Experiment gives CuBS2 (I-42d) a = 5.044, c = 8.947 Å (powder X-ray diffraction).
Task: estimate the DFT (r2SCAN) result for chalcopyrite CuBS2.
Answer: a-axis length 4.988 Å and unit-cell parameter c 9.034 Å

Task: estimate the DFT (r2SCAN) result for Li substituting for Ga in FeGa [Pm-3m] (1 in 16).
Answer: a-axis length 2.953 Å, mean dopant–neighbour distance over the 8 closest atoms 2.667 Å and change in average atomic volume 1.708 %